thorium oxide sulfide (ThOS) (P4/nmm, no. 129) was studied in revPBE, where its volume equals 18.2 Å³/atom. Experiment gives ThOS (P4/nmm) a volume of 17.66 Å³/atom (diffraction).
Within r2SCAN+D4, cadmium germanium diphosphide chalcopyrite is found to have a volume of 22.2 Å³/atom. Experimentally, it has a volume of 22.15 Å³/atom (diffraction).
Within revPBE, B19 TiPt (Pmma) is found to have a volume of 15.9 Å³/atom. In experiments on TiPt (Pm-3m), the volume is 16.26 Å³/atom (diffraction).
Within DFT (PBE), UAs2 (P4/nmm) is found to have a volume of 21.2 Å³/atom. As measured, it has a volume of 21.15 Å³/atom (diffraction).